Simulation summary

As4 S4 Se1 Te1 (#44), -3% uniaxial strain along [100]; rev-vdW-DF2; volume: 26.2 Å³ per atom
O6 Pb1 Sr1 Ti2 (#99); SevenNet-l3i5+D3(BJ) (machine-learned potential) (remark: without LO-TO splitting); highest zone-center phonon: 758 cm⁻¹
Re2 S1 Se7 W2 (#156); MACE-MPA-0 (machine-learned potential) (remark: doubtful: it includes the strain energy of another functional's geometry); formation energy: -0.35 eV per atom
Al2 Nb1 O8 Ta1 (#8), +3% uniaxial strain along [100]; PBEsol; theoretical band gap: 2.99 eV
As1 Bi1 Li2 O6 (#83), at 6 GPa; PBE; lattice constant a: 5.264 Å; lattice constant c: 3.955 Å; density: 5.966 g/cm³; mean distance to the nearest neighbour: 1.972 Å; mean distance from the As site to its 6 nearest neighbours: 1.877 Å
As2 Na1 Sn2 (#166), at 3 GPa; PBE; density of states within about 0.2 eV of the Fermi level: 0.329 states/eV per atom
Ba1 Ca1 O6 Ti2 (#99); rigid-ion Morse (force field) (remark: doubtful: it relaxed to a cell whose proportions differ from the given one's by over 8%); elastic constant C44: 119.4 GPa; Poisson's ratio (Hill average): 0.280; longitudinal speed of sound in a polycrystal: 7.499 km/s; transverse speed of sound in a polycrystal: 4.144 km/s; elastic Debye temperature: 598.6 K
Cd1 Hg4 Sn1 Sr2 (#166); PBE; lowest optical phonon at the zone centre (negative if imaginary): 24.88 cm⁻¹
NiSi2 (P-3m1); PBE; formation energy: -0.13 eV per atom; vs experimental value: NiSi2 (Fm-3m): formation enthalpy = -86.5 kJ/mol (298 K)
Co1 Nb1 O4 (#65), at 5 GPa; PBEsol; volume: 9.8 Å³ per atom; vs experimental value: Co1 Nb1 O4 (C2/m) at ambient pressure: volume = 11.76 Å³/atom (diffraction)
Cd6 Mg1 Se1 Te6 (#8); PET-OMAD-S (machine-learned potential); volume: 33.2 Å³ per atom
NdCoAl4 (Pmma); PBE; lattice constant a: 7.685 Å; lattice constant b: 4.030 Å; lattice constant c: 6.881 Å
GaBO2S (Ima2), +1.2% shear strain between [010] and [001]; r²SCAN; electron effective mass: 0.37 electron masses
layered perovskite Sr<sub>2</sub>RuO<sub>4</sub>; PBEsol; volume: 13.3 Å³ per atom; vs experimental value: volume = 13.60 Å³/atom (diffraction)
Na6SbBi (P-6m2), +0.5% uniaxial strain along [1-100]; PBE; volume: 30.8 Å³ per atom
SnC (Fm-3m); PET-OMAD-S (machine-learned potential); volume: 13.3 Å³ per atom